Relaxed structures from a DFT study of interstitial Si in ZnS (F-43m)

They can include metastable forms and reference structures, such as a clean host or a free molecule. Learned potentials proposed many of the starting structures, and made any amorphous part.

A periodic cell (S64SiZn64, charge +1, atomic moments summing to 0.6 μB), relaxed in r2SCAN:
129
Lattice="-10.7802 0 10.7802 0 10.7802 10.7802 -10.7802 10.7802 0" pbc="T T T"
Zn -0.068 0.044 0.048
Zn -2.714 2.709 0.01
Zn -8.241 8.192 0.108
Zn -2.709 0.009 2.707
Zn -8.082 5.389 2.697
Zn -2.72 5.383 2.689
Zn -10.734 8.124 2.662
Zn -5.395 8.09 2.701
Zn -10.781 13.48 2.704
S -4.059 4.036 4.045
S -6.737 6.733 4.037
S -9.404 9.444 4.037
S -12.128 12.125 4.052
Zn -13.237 8.142 5.235
Zn -8.082 2.692 5.391
Zn -2.714 2.684 5.39
Zn -10.74 5.365 5.374
Zn -5.396 5.392 5.394
Zn -0.076 5.364 5.365
Zn -8.077 8.086 5.389
Zn -2.712 8.088 5.39
Zn -16.16 10.77 5.399
Zn -10.723 10.82 5.376
Zn -5.388 10.782 5.394
S -6.737 4.03 6.737
S -9.414 6.721 6.727
S -4.048 6.734 6.739
S -6.731 9.429 6.736
S -12.055 9.456 6.735
S -12.158 14.802 6.748
S -14.83 12.101 6.76
S -9.406 12.147 6.751
Zn -15.012 7.957 7.987
Zn -8.233 16.085 8.035
Zn -10.732 2.65 8.122
Zn -5.394 2.697 8.089
Zn -13.252 5.228 8.14
Zn -8.076 5.385 8.089
Zn -2.713 5.386 8.091
Zn -10.728 8.079 8.084
Zn -5.39 8.085 8.088
Zn -0.07 8.095 8.099
Zn -8.068 10.782 8.086
Zn -2.706 10.786 8.09
Zn -13.356 10.859 8.066
Zn -10.78 13.477 8.076
Zn -5.388 13.468 8.084
Zn -8.228 0.096 8.2
S -9.408 4.029 9.445
S -6.732 6.732 9.434
S -9.409 9.435 9.439
S -4.042 9.427 9.435
S -17.524 12.13 9.445
S -6.73 12.132 9.44
S -14.828 14.811 9.44
S -12.153 17.506 9.447
S -12.059 6.723 9.457
S -14.623 9.507 9.512
S -12.081 12.155 9.463
S -9.48 14.795 9.464
Zn -16.17 5.404 10.773
Zn -10.726 5.37 10.824
Zn -8.068 8.085 10.783
Zn -2.705 8.085 10.79
Zn -16.207 10.775 10.778
Zn -10.741 10.784 10.787
Zn -5.387 10.777 10.779
Zn -18.851 13.489 10.815
Zn -13.482 13.471 10.784
Zn -8.082 13.474 10.778
Zn -16.169 16.172 10.783
Zn -10.817 16.167 10.796
Zn -13.359 8.06 10.859
S -12.131 4.046 12.132
S -9.407 6.744 12.15
S -14.832 6.757 12.108
S -17.526 9.438 12.132
S -6.73 9.435 12.136
S -20.215 12.132 12.138
S -14.827 12.108 12.112
S -9.416 12.134 12.136
S -4.053 12.128 12.133
S -17.5 14.825 12.146
S -12.137 14.803 12.133
S -6.737 14.835 12.112
S -14.821 17.511 12.136
S -9.457 17.493 12.146
S -12.152 20.213 12.149
S -12.083 9.455 12.157
Zn -10.784 8.069 13.478
Zn -5.386 8.084 13.471
Zn -18.85 10.815 13.49
Zn -13.481 10.781 13.471
Zn -8.083 10.78 13.47
Zn -16.143 13.479 13.482
Zn -10.781 13.47 13.471
Zn -5.402 13.472 13.476
Zn -18.852 16.167 13.491
Zn -13.473 16.163 13.474
S -12.005 17.481 14.723
S -12.162 6.742 14.806
S -14.827 9.435 14.817
S -9.482 9.462 14.795
S -17.501 12.141 14.831
S -12.138 12.13 14.806
S -6.738 12.104 14.84
S -20.219 14.831 14.836
S -14.818 14.827 14.83
S -9.407 14.795 14.802
S -17.515 17.539 14.841
S -14.814 20.188 14.858
Zn -8.226 8.055 16.09
Zn -10.818 10.791 16.169
Zn -18.854 13.486 16.17
Zn -13.473 13.471 16.163
Zn -16.153 16.229 16.229
S -14.278 17.268 17.261
S -12.154 9.442 17.513
S -14.819 12.131 17.517
S -9.45 12.128 17.498
S -12.011 14.714 17.491
S -17.514 14.835 17.54
S -20.326 17.512 17.507
S -17.768 20.305 17.542
Si -17.23 18.259 18.291
S -12.154 12.144 20.22
S -14.822 14.855 20.194
S -20.317 20.241 20.248
S -17.795 17.523 20.327

A periodic cell (S64SiZn64, charge +3, atomic moments summing to 0.6 μB), relaxed in r2SCAN with forces of up to 0.11 eV/Å left:
129
Lattice="-10.7802 0 10.7802 0 10.7802 10.7802 -10.7802 10.7802 0" pbc="T T T"
Zn -2.721 2.708 0.086
Zn -5.426 2.744 2.709
Zn -0.085 2.708 2.721
Zn -8.059 10.707 2.722
Zn -8.003 5.336 2.779
Zn -2.892 0.136 2.892
Zn -10.809 8.095 2.905
S -4.045 4.06 4.047
S -6.738 6.775 4.043
S -9.437 9.457 4.09
S -12.144 12.143 4.091
Zn -5.39 0.038 5.39
Zn -8.072 2.743 5.356
Zn -2.709 2.743 5.427
Zn -10.792 5.369 5.436
Zn -5.39 5.408 5.39
Zn -13.493 8.082 5.438
Zn -8.088 8.083 5.434
Zn -5.39 10.777 5.39
Zn -8.088 13.456 5.393
Zn -10.802 10.799 5.453
S -6.734 4.06 6.736
S -9.446 6.729 6.746
S -4.042 6.776 6.738
S -6.743 9.445 6.742
S -14.816 12.142 6.745
S -12.136 9.424 6.751
S -9.431 12.131 6.752
S -12.1 14.848 6.754
Zn -7.888 0.135 7.888
Zn -2.779 5.334 8.001
Zn -10.695 2.708 8.06
Zn -5.354 2.743 8.073
Zn -13.465 5.379 8.096
Zn -8.083 5.4 8.084
Zn -16.123 8.082 8.067
Zn -10.783 8.086 8.099
Zn -5.435 8.083 8.087
Zn -2.722 10.707 8.058
Zn -13.472 10.787 8.089
Zn -8.099 10.773 8.1
Zn -10.783 13.459 8.094
Zn -5.393 13.456 8.088
S -9.44 4.045 9.441
S -12.13 6.728 9.431
S -6.745 6.729 9.447
S -14.81 9.424 9.425
S -9.438 9.427 9.439
S -4.091 9.458 9.436
S -17.47 12.142 9.417
S -12.125 12.127 9.437
S -6.751 12.131 9.431
S -9.416 14.817 9.417
S -14.807 14.848 9.461
S -12.101 17.597 9.457
Zn -8.06 2.708 10.695
Zn -18.656 8.099 10.745
Zn -16.125 5.369 10.769
Zn -10.78 5.419 10.781
Zn -5.436 5.368 10.793
Zn -13.462 8.086 10.778
Zn -8.099 8.086 10.783
Zn -2.908 8.09 10.802
Zn -16.108 10.799 10.759
Zn -10.78 10.776 10.781
Zn -5.453 10.799 10.803
Zn -13.467 13.459 10.778
Zn -8.094 13.459 10.784
Zn -10.78 16.024 10.781
Zn -10.779 18.96 10.779
Si -10.785 21.478 10.785
S -20.318 11.983 12.024
S -12.121 4.045 12.121
S -14.815 6.729 12.115
S -9.43 6.728 12.131
S -12.123 9.427 12.123
S -6.75 9.424 12.137
S -17.471 9.457 12.123
S -14.809 12.131 12.13
S -9.435 12.127 12.126
S -4.091 12.143 12.145
S -17.554 14.768 12.129
S -12.143 14.817 12.145
S -6.753 14.848 12.101
S -9.456 17.598 12.102
S -14.86 17.485 12.167
S -12.272 20.315 12.269
Zn -13.477 5.401 13.477
Zn -8.096 5.378 13.465
Zn -16.127 8.082 13.473
Zn -10.778 8.086 13.462
Zn -5.437 8.082 13.493
Zn -13.462 10.773 13.462
Zn -8.089 10.787 13.472
Zn -16.169 13.456 13.473
Zn -10.777 13.459 13.467
Zn -13.5 16.14 13.5
S -12.114 6.73 14.816
S -14.819 9.445 14.818
S -9.424 9.424 14.81
S -17.538 12.11 14.804
S -12.13 12.131 14.81
S -6.744 12.142 14.817
S -20.212 14.768 14.788
S -14.834 14.79 14.834
S -9.46 14.848 14.808
S -17.522 17.477 14.818
S -12.166 17.485 14.861
S -14.87 20.176 14.871
Zn -10.769 5.368 16.125
Zn -13.473 8.083 16.126
Zn -8.067 8.082 16.123
Zn -10.759 10.799 16.108
Zn -13.473 13.456 16.168
Zn -16.171 16.152 16.171
S -12.124 9.458 17.47
S -14.803 12.11 17.538
S -9.416 12.142 17.471
S -17.507 14.79 17.507
S -20.173 17.484 17.479
S -14.818 17.477 17.523
S -17.469 20.176 17.47
S -12.128 14.769 17.554
Zn -10.751 8.095 18.652
Zn -18.841 16.14 18.841
S -20.071 20.313 20.067
S -14.788 14.769 20.213
S -17.479 17.485 20.174
S -12.024 11.984 20.319

A periodic cell (S27SiZn27, charge +2), relaxed in r2SCAN with forces of up to 0.12 eV/Å left:
55
Lattice="-8.0852 0 8.0852 0 8.0852 8.0852 -8.0852 8.0852 0" pbc="T T T"
Zn -0.017 0.026 0.018
Zn -2.645 2.65 0.016
Zn -5.443 5.442 0.034
Zn -2.642 0.043 2.643
Zn -0.017 2.649 2.646
Zn -5.383 2.715 2.717
Zn -8.029 5.427 2.674
Zn -2.711 5.388 2.714
Zn -5.426 8.034 2.685
S -4.05 4.049 4.055
S -6.752 6.743 4.074
S -9.434 9.437 4.052
Zn -5.439 0.031 5.442
Zn -8.034 2.684 5.422
Zn -2.713 2.714 5.383
Zn -5.394 5.395 5.392
Zn -0.029 5.439 5.444
Zn -2.683 8.034 5.428
Zn -8.098 8.094 5.379
Zn -10.457 5.524 5.457
Zn -5.514 10.446 5.511
S -12.128 9.432 6.726
S -9.437 12.123 6.723
S -6.748 4.066 6.753
S -4.073 6.741 6.755
S -9.399 6.842 6.858
S -6.863 9.375 6.87
Zn -5.421 2.681 8.035
Zn -2.668 5.428 8.03
Zn -8.093 5.372 8.095
Zn -5.375 8.092 8.102
Zn -10.848 8.16 8.161
Zn -8.162 10.85 8.165
S -12.135 12.141 9.343
S -9.438 4.044 9.441
S -12.132 6.718 9.442
S -6.85 6.839 9.405
S -14.805 9.426 9.436
S -4.05 9.439 9.439
S -6.72 12.125 9.442
S -9.43 14.813 9.436
S -9.496 9.488 9.5
Zn -5.453 5.514 10.46
Zn -8.158 8.16 10.848
Zn -10.825 10.827 10.824
S -9.435 6.719 12.136
S -6.723 9.431 12.134
S -9.345 12.143 12.142
S -12.152 9.343 12.157
S -14.769 12.139 12.19
S -12.156 14.775 12.165
Si -12.387 12.347 12.398
S -9.431 9.428 14.807
S -12.183 12.146 14.774
S -14.844 14.839 14.847

A periodic cell (S27SiZn27, charge +2), relaxed in r2SCAN with forces of up to 0.11 eV/Å left:
55
Lattice="-8.0852 0 8.0852 0 8.0852 8.0852 -8.0852 8.0852 0" pbc="T T T"
Zn -5.34 2.744 2.605
Zn -5.469 8.135 2.731
S -3.99 4.069 3.955
S -6.753 6.732 4.025
S -9.427 9.422 4.013
Zn -2.634 2.759 5.309
Zn -5.312 5.443 5.289
Zn -8.01 8.159 5.333
Zn -2.73 8.132 5.408
Zn -8.08 13.479 5.406
S -6.59 3.93 6.549
S -12.157 9.505 6.607
S -9.29 6.696 6.742
S -4.052 6.747 6.718
S -6.719 9.475 6.707
S -9.447 12.143 6.726
Zn -7.91 5.028 7.894
Zn -5.376 8.132 8.015
Zn -8.063 10.834 8.019
Zn -5.45 13.472 8.036
Zn -5.381 2.695 8.074
Zn -2.697 5.428 8.062
Zn -11.22 8.424 8.266
Si -9.227 6.879 9.017
S -6.81 6.74 9.336
S -9.404 3.991 9.372
S -12.24 6.755 9.439
S -14.82 9.443 9.391
S -4.037 9.414 9.398
S -9.43 9.453 9.409
S -12.141 12.144 9.398
S -6.756 12.132 9.413
S -9.432 14.834 9.4
Zn -2.687 8.087 10.744
Zn -8.094 13.506 10.736
Zn -10.756 5.443 10.752
Zn -16.144 10.759 10.774
Zn -10.846 10.877 10.84
Zn -13.478 13.454 10.791
Zn -8.065 8.187 10.991
S -12.141 9.45 12.112
S -6.649 9.485 12.101
S -14.846 12.148 12.106
S -9.42 12.156 12.117
S -12.123 14.819 12.098
S -9.439 6.761 12.181
Zn -5.394 8.049 13.436
Zn -13.468 10.835 13.443
Zn -8.108 10.752 13.403
Zn -10.812 13.463 13.463
S -9.417 9.444 14.786
S -12.129 12.148 14.822
S -14.823 14.845 14.792
Zn -8.094 8.097 16.144
Zn -10.803 10.746 16.111

A periodic cell (S27SiZn27, charge +2), relaxed in r2SCAN with forces of up to 0.20 eV/Å left:
55
Lattice="-8.0852 0 8.0852 0 8.0852 8.0852 -8.0852 8.0852 0" pbc="T T T"
Zn -5.349 5.331 0.017
Zn -8.084 5.388 2.695
Zn -2.747 5.444 2.7
Zn -5.317 8.025 2.735
Si -1.108 3.839 4.03
S -6.73 6.73 4.03
S -9.379 9.463 4.016
S -4.096 4.031 4.06
Zn -5.428 5.417 5.421
Zn -8.026 8.062 5.416
Zn -2.718 8.13 5.42
Zn -5.361 10.725 5.422
Zn -2.886 2.686 5.538
S -6.728 4.015 6.738
S -9.419 6.723 6.715
S -4.04 6.738 6.733
S -6.731 9.426 6.748
S -12.126 9.338 6.777
S -9.423 12.125 6.76
Zn -5.334 2.722 8.041
Zn -8.037 5.415 8.039
Zn -0.015 8.043 8.044
Zn -2.709 10.74 8.042
Zn -2.736 5.437 8.126
Zn -10.706 8.056 8.109
Zn -5.381 8.085 8.083
Zn -8.043 10.767 8.113
S -14.656 9.271 9.298
S -9.381 3.994 9.409
S -12.093 6.706 9.414
S -6.739 6.74 9.421
S -9.416 9.439 9.429
S -4.045 9.44 9.423
S -12.118 12.111 9.44
S -6.729 12.13 9.437
S -9.419 14.823 9.433
Zn -15.968 10.575 10.453
Zn -5.361 5.433 10.717
Zn -2.731 8.073 10.727
Zn -8.042 8.137 10.751
Zn -10.755 10.784 10.783
Zn -5.418 10.763 10.765
S -9.413 6.8 12.129
S -12.117 9.432 12.116
S -6.725 9.428 12.136
S -14.858 12.073 12.091
S -9.41 12.112 12.117
S -12.108 14.801 12.114
Zn -5.368 8.085 13.419
Zn -8.082 10.779 13.467
Zn -10.753 13.455 13.45
Zn -8.065 5.62 13.621
S -9.405 9.416 14.825
S -12.114 12.114 14.799
S -14.717 14.835 14.862

A periodic cell (S64SiZn64), relaxed in r2SCAN:
129
Lattice="-10.7802 0 10.7802 0 10.7802 10.7802 -10.7802 10.7802 0" pbc="T T T"
Zn -10.776 10.78 0.006
Zn -10.776 8.093 2.693
Zn -5.508 8.147 2.826
S -4.045 4.05 4.027
S -9.438 9.449 4.042
S -12.153 12.167 4.001
S -6.791 6.721 4.089
Zn -10.786 10.855 5.319
Zn -8.085 2.693 5.392
Zn -2.709 2.715 5.375
Zn -10.767 5.418 5.405
Zn -5.384 5.389 5.386
Zn -8.081 8.118 5.389
Zn -2.697 8.082 5.398
Zn -5.387 10.788 5.4
Zn -8.101 13.476 5.382
Zn -10.78 16.17 5.395
S -12.17 9.541 6.631
S -6.723 4.034 6.725
S -9.377 6.747 6.702
S -4.045 6.734 6.742
S -6.732 9.441 6.745
S -14.834 12.148 6.719
S -9.445 12.133 6.729
S -12.133 14.822 6.738
Zn -10.773 8.26 7.879
Zn -5.517 13.355 8.038
Zn -10.752 2.674 8.133
Zn -5.387 2.701 8.084
Zn -8.065 5.382 8.077
Zn -2.694 5.392 8.087
Zn -16.166 8.088 8.095
Zn -5.393 8.085 8.088
Zn -13.475 10.832 8.07
Zn -8.111 10.776 8.073
Zn -2.695 10.778 8.094
Zn -10.78 13.484 8.083
Zn -8.082 16.174 8.093
Zn -10.779 18.866 8.091
S -9.266 3.899 9.426
Si -11.456 6.699 9.374
S -6.737 6.733 9.437
S -9.419 9.45 9.428
S -4.043 9.43 9.437
S -14.876 9.529 9.408
S -17.488 12.1 9.419
S -12.124 12.135 9.437
S -14.82 14.822 9.435
S -9.434 14.824 9.437
S -12.129 17.518 9.437
S -6.802 12.077 9.454
S -13.411 6.338 9.881
Zn -13.483 2.72 10.768
Zn -18.857 8.09 10.788
Zn -8.082 8.086 10.783
Zn -2.695 8.087 10.783
Zn -16.181 10.824 10.814
Zn -10.782 10.773 10.767
Zn -5.39 10.78 10.782
Zn -18.771 13.396 10.832
Zn -13.473 13.483 10.784
Zn -8.115 13.462 10.797
Zn -5.416 16.147 10.81
Zn -16.168 16.17 10.783
Zn -10.78 16.175 10.782
Zn -10.481 5.258 10.861
Zn -13.814 8.304 11.02
S -12.106 4.061 12.101
S -12.134 9.411 12.138
S -6.739 9.438 12.128
S -17.532 9.457 12.142
S -20.215 12.128 12.138
S -9.458 12.11 12.142
S -4.052 12.137 12.12
S -12.126 14.826 12.132
S -14.82 17.516 12.132
S -9.431 17.519 12.13
S -12.13 20.213 12.131
S -9.318 6.737 12.236
S -14.797 12.128 12.151
S -17.474 14.804 12.158
S -6.777 14.8 12.152
S -15.012 6.759 12.323
Zn -10.802 2.721 13.449
Zn -13.478 5.404 13.444
Zn -10.772 8.046 13.494
Zn -5.394 8.092 13.465
Zn -18.873 10.799 13.484
Zn -13.456 10.79 13.508
Zn -8.089 10.775 13.479
Zn -2.711 10.794 13.456
Zn -16.132 13.471 13.512
Zn -10.786 13.476 13.48
Zn -5.396 13.472 13.48
Zn -18.805 16.133 13.536
Zn -13.471 16.176 13.478
Zn -8.111 16.161 13.49
S -12.136 6.727 14.829
S -14.819 9.449 14.848
S -9.442 9.429 14.826
S -17.513 12.131 14.833
S -12.12 12.135 14.848
S -6.746 12.123 14.823
S -20.224 14.816 14.824
S -14.797 14.826 14.85
S -9.454 14.812 14.841
S -17.506 17.535 14.836
S -12.119 17.52 14.824
S -14.839 20.229 14.801
Zn -16.202 16.165 16.143
Zn -13.479 18.886 16.126
Zn -8.091 8.09 16.176
Zn -10.777 10.774 16.181
Zn -5.397 10.783 16.17
Zn -13.453 13.482 16.2
S -14.875 17.551 17.437
S -12.129 9.427 17.526
S -14.818 12.119 17.518
S -9.434 12.121 17.518
S -17.541 14.818 17.503
S -20.213 17.516 17.524
S -17.52 20.211 17.517
S -12.112 14.844 17.575
Zn -13.796 15.968 18.692
Zn -8.086 10.775 18.863
S -12.13 12.123 20.226
S -15.009 14.638 20.197
S -17.506 17.516 20.223
S -20.21 20.21 20.219

A periodic cell (S27SiZn27), relaxed in r2SCAN with forces of up to 0.12 eV/Å left:
55
Lattice="-8.0852 0 8.0852 0 8.0852 8.0852 -8.0852 8.0852 0" pbc="T T T"
Zn -2.607 2.672 0.131
Zn -5.364 5.377 0.091
Zn -5.375 2.696 2.726
Zn -8.045 5.384 2.72
Zn -5.356 8.062 2.75
Zn -8.029 10.814 2.816
S -9.44 9.386 4.045
S -4.014 4.038 4.06
S -6.722 6.726 4.076
Zn -8.072 2.69 5.393
Zn -5.358 5.396 5.405
Zn -8.109 8.055 5.412
Zn -10.759 10.77 5.394
Zn -8.093 13.608 5.545
Zn -5.281 10.651 5.607
S -6.727 4.036 6.742
S -9.519 6.709 6.691
S -3.99 6.762 6.718
S -12.098 9.352 6.68
S -9.365 12.096 6.703
S -6.77 9.366 6.79
Zn -2.508 5.492 7.943
Zn -8.179 5.395 7.989
Zn -5.315 8.135 8.044
Zn -13.442 10.695 7.982
Zn -10.757 8.096 8.115
Zn -8.106 10.75 8.126
Zn -16.11 8.163 8.202
S -11.828 11.991 8.972
S -6.887 6.901 9.201
S -9.342 4.05 9.512
S -12.091 6.731 9.486
S -4.021 9.402 9.485
S -14.74 9.503 9.524
S -9.484 9.461 9.495
S -6.734 12.094 9.462
S -9.386 14.832 9.465
Zn -5.591 5.203 9.753
Zn -10.736 5.397 10.825
Zn -8.104 8.135 10.783
Zn -10.793 16.116 10.808
Zn -10.925 10.925 10.857
Si -12.988 12.595 11.74
S -6.729 9.417 12.142
S -9.38 12.122 12.139
S -9.367 6.739 12.156
S -12.103 9.365 12.192
S -12.183 14.797 12.192
S -14.973 11.974 12.588
Zn -10.696 8.098 13.492
Zn -10.846 13.357 13.474
Zn -13.511 16.151 13.498
S -9.378 9.436 14.884
S -12.078 12.071 15.008
S -14.786 14.863 14.952

A periodic cell (S27SiZn27, charge -2), relaxed in r2SCAN with forces of up to 0.22 eV/Å left:
55
Lattice="-8.0852 0 8.0852 0 8.0852 8.0852 -8.0852 8.0852 0" pbc="T T T"
Zn -5.377 8.085 2.707
Zn -2.778 5.402 2.832
Zn -8.119 10.795 2.751
S -6.745 6.718 4.05
S -9.492 9.378 4.045
S -4.139 3.901 4.066
Zn -8.074 2.779 5.378
Zn -5.355 5.38 5.395
Zn -8.1 8.082 5.393
Zn -10.898 10.668 5.424
Zn -5.343 10.727 5.451
Zn -8.272 13.175 5.664
S -3.857 6.701 6.561
S -6.732 4.061 6.747
S -9.458 6.733 6.749
S -12.287 9.314 6.738
S -6.734 9.404 6.739
S -9.604 11.811 6.973
Zn -5.075 8.155 7.771
Zn -2.796 5.331 8.097
Zn -8.034 5.47 8.141
Zn -10.875 8.04 8.081
Zn -0.022 8.063 8.081
Zn -13.512 10.764 8.113
Zn -5.418 13.486 8.078
Zn -10.703 2.821 8.157
Zn -8.095 10.641 8.175
S -6.375 6.828 8.988
S -12.184 6.678 9.445
S -3.991 9.465 9.375
S -6.774 12.09 9.421
S -9.489 14.791 9.42
S -9.398 4.115 9.487
S -14.867 9.404 9.472
S -9.552 9.376 9.471
S -12.268 12.156 9.503
Zn -7.712 8.368 10.29
Zn -5.39 10.763 10.736
Zn -2.763 8.058 10.765
Zn -10.87 10.831 10.774
Zn -8.103 13.487 10.762
Zn -5.748 5.485 10.897
S -7.913 6.507 11.332
S -12.133 9.445 12.148
S -6.76 9.535 12.095
S -9.474 12.155 12.112
S -12.206 14.794 12.11
S -14.849 11.924 12.31
Si -9.655 6.42 12.539
Zn -5.611 7.98 13.395
Zn -10.492 8.319 13.351
Zn -10.83 13.509 13.471
S -9.366 9.576 14.915
S -12.118 12.133 14.852
S -14.908 14.721 14.867

A periodic cell (S27SiZn27, charge -1, atomic moments summing to 0.5 μB), relaxed in r2SCAN with forces of up to 0.20 eV/Å left:
55
Lattice="-8.0852 0 8.0852 0 8.0852 8.0852 -8.0852 8.0852 0" pbc="T T T"
Zn -2.399 0.275 2.456
Zn -2.751 5.353 2.727
Zn -5.473 8.066 2.733
S -9.213 9.672 4.006
S -4.099 3.984 4.074
S -6.828 6.698 4.065
S -10.898 7.45 4.4
Zn -5.465 5.35 5.393
Zn -8.233 8.04 5.402
Zn -2.751 8.069 5.399
Zn -10.843 10.642 5.362
Zn -5.48 10.776 5.428
Zn -8.16 13.41 5.434
S -4.097 6.693 6.73
S -12.214 9.317 6.735
S -9.511 12.015 6.739
S -6.787 3.984 6.751
S -6.804 9.376 6.756
S -9.408 6.63 6.908
Zn -2.737 5.33 8.033
Zn -13.511 10.671 8.021
Zn -10.853 8.011 8.101
Zn -5.447 8.045 8.08
Zn -8.156 10.711 8.115
Zn -2.772 10.762 8.148
Zn -8.071 5.333 8.153
Zn -0.126 8.107 8.161
Zn -5.507 13.421 8.168
S -12.13 11.982 9.317
S -9.478 4.028 9.449
S -6.761 6.698 9.436
S -14.865 9.417 9.439
S -9.491 14.745 9.402
S -12.215 6.687 9.489
S -9.493 9.345 9.467
S -4.117 9.394 9.45
S -6.83 12.032 9.514
Zn -5.286 5.308 10.585
Zn -7.959 2.861 10.739
Zn -8.11 8.029 10.815
Zn -10.836 10.729 10.786
Zn -8.187 13.441 10.825
Zn -5.46 10.709 10.854
S -9.489 6.691 12.163
S -12.203 9.411 12.158
S -6.842 9.4 12.198
S -9.52 12.067 12.152
S -14.819 12.173 12.173
Si -12.68 14.44 12.428
Zn -8.175 10.769 13.49
Zn -10.802 13.367 13.603
Zn -13.763 16.028 13.636
S -9.523 9.424 14.861
S -12.23 12.046 14.947
S -15.069 14.727 15.037

A periodic cell (S27SiZn27, charge -1, atomic moments summing to 0.5 μB), relaxed in r2SCAN with forces of up to 0.27 eV/Å left:
55
Lattice="-8.0852 0 8.0852 0 8.0852 8.0852 -8.0852 8.0852 0" pbc="T T T"
Zn -5.288 2.708 2.744
Zn -10.637 8.064 2.764
S -6.707 6.642 3.74
S -3.88 4.006 4.061
S -9.245 9.357 4.123
Zn -5.578 5.073 5.11
Zn -10.634 5.385 5.415
Zn -7.734 7.99 5.448
Zn -13.386 8.057 5.41
Zn -10.626 10.72 5.425
Zn -8.065 13.481 5.426
S -6.764 3.713 6.681
S -5.941 6.614 6.716
S -9.274 6.703 6.746
S -12.003 9.375 6.748
S -6.666 9.634 6.82
S -9.388 12.121 6.788
Si -3.858 6.854 6.853
Zn -10.64 2.71 8.096
Zn -13.385 5.378 8.09
Zn -7.803 5.393 8.058
Zn -10.631 8.039 8.07
Zn -13.419 10.677 8.073
Zn -8.06 10.839 8.131
Zn -10.863 13.399 8.12
Zn -8.084 16.124 8.079
Zn -5.383 8.296 8.319
S -9.275 4.053 9.425
S -11.995 6.701 9.41
S -14.809 9.379 9.414
S -6.625 12.092 9.445
S -9.43 14.769 9.421
S -9.366 9.42 9.458
S -12.153 12.046 9.469
S -3.869 9.498 9.551
S -6.706 6.779 9.66
Zn -13.397 8.057 10.684
Zn -8.108 13.394 10.663
Zn -10.634 5.388 10.768
Zn -16.096 10.758 10.807
Zn -10.761 10.755 10.761
Zn -13.411 13.472 10.844
Zn -8.07 8.1 10.883
S -6.629 9.402 12.136
S -12.154 9.465 12.061
S -9.384 12.06 12.101
S -9.391 6.749 12.168
S -14.786 12.137 12.167
S -12.014 14.79 12.17
Zn -10.873 8.111 13.394
Zn -8.125 10.61 13.426
Zn -13.397 10.844 13.497
S -9.429 9.361 14.808
S -12.002 12.133 14.839
S -14.752 14.798 14.839

A periodic cell (S27SiZn27, charge +1, atomic moments summing to 0.6 μB), relaxed in r2SCAN with forces of up to 0.10 eV/Å left:
55
Lattice="-8.0852 0 8.0852 0 8.0852 8.0852 -8.0852 8.0852 0" pbc="T T T"
Zn -5.434 5.466 0.053
Si -6.49 7.384 2.063
Zn -2.557 5.277 2.736
Zn -0.095 2.734 2.813
S -4.108 4.098 4.005
S -7.052 6.735 4.122
S -9.573 9.469 4.059
Zn -2.804 2.766 5.399
Zn -5.459 5.427 5.351
Zn -8.222 8.224 5.44
Zn -5.456 10.808 5.416
Zn -8.104 13.47 5.412
Zn -2.654 8.073 5.454
S -6.752 4.027 6.728
S -9.39 6.707 6.691
S -4.124 6.759 6.694
S -12.168 9.432 6.748
S -6.777 9.447 6.746
S -9.489 12.141 6.74
Zn -10.615 8.187 7.931
Zn -2.822 5.374 8.033
Zn -0.133 8.021 8.033
Zn -5.415 2.701 8.078
Zn -8.092 5.383 8.087
Zn -5.439 8.101 8.087
Zn -8.097 10.836 8.072
Zn -2.756 10.799 8.09
S -11.663 6.535 9.166
S -9.396 3.963 9.413
S -6.772 6.732 9.431
S -4.103 9.444 9.43
S -9.416 9.465 9.432
S -12.186 12.105 9.443
S -9.598 14.797 9.411
S -14.998 9.481 9.472
S -6.78 12.144 9.455
Zn -12.398 7.979 10.697
Zn -8.286 13.395 10.735
Zn -5.439 5.402 10.78
Zn -8.091 8.097 10.778
Zn -2.799 8.096 10.782
Zn -10.758 10.844 10.751
Zn -5.444 10.787 10.774
S -9.428 6.735 12.149
S -6.765 9.436 12.138
S -14.85 12.126 12.147
S -12.179 14.804 12.142
S -12.013 9.509 12.216
S -9.498 12.108 12.18
Zn -5.427 8.093 13.464
Zn -8.108 10.78 13.475
Zn -10.847 13.491 13.505
S -9.461 9.451 14.846
S -12.192 12.126 14.842
S -14.852 14.83 14.817

A periodic cell (S27SiZn27, charge +4), relaxed in HSE06:
55
Lattice="-8.0852 0 8.0852 0 8.0852 8.0852 -8.0852 8.0852 0" pbc="T T T"
Zn -2.83 0.172 2.829
Zn -5.296 2.654 2.791
Zn -7.964 5.377 2.929
S -4.041 4.121 4.042
S -9.409 9.465 4.049
S -6.706 6.84 4.069
Zn -5.276 0.166 5.272
Zn -2.794 2.649 5.292
Zn -8.005 2.803 5.374
Zn -10.752 5.461 5.418
Zn -5.396 5.458 5.394
Zn -8.097 8.121 5.426
S -6.738 4.13 6.74
S -9.43 6.786 6.743
S -4.067 6.84 6.706
S -6.706 9.454 6.709
S -9.442 12.137 6.727
S -12.122 9.464 6.762
Zn -5.376 2.798 8.002
Zn -2.937 5.363 7.953
Si -8.079 0.174 8.083
Zn -8.086 5.474 8.085
Zn -10.745 8.122 8.077
Zn -5.424 8.121 8.098
Zn -8.082 10.584 8.083
Zn -8.098 13.387 8.097
Zn -10.799 2.804 8.165
Zn -13.251 5.38 8.201
S -14.908 9.438 9.35
S -9.299 15.015 9.304
S -9.43 4.126 9.431
S -6.741 6.784 9.429
S -4.047 9.469 9.41
S -6.727 12.141 9.445
S -12.15 12.156 9.443
S -12.101 6.834 9.462
S -9.457 9.458 9.461
Zn -8.074 8.121 10.745
Zn -8.168 2.802 10.799
Zn -10.774 5.456 10.772
Zn -5.418 5.461 10.751
Zn -13.437 8.128 10.814
Zn -10.774 10.837 10.772
S -9.461 6.835 12.101
S -12.127 9.52 12.128
S -6.763 9.469 12.122
S -14.809 12.159 12.107
S -9.443 12.159 12.147
S -12.132 14.83 12.135
Zn -8.204 5.374 13.245
Zn -10.814 8.128 13.436
Zn -13.481 10.838 13.481
S -12.108 12.162 14.812
S -9.347 9.436 14.911
S -14.949 15 14.952
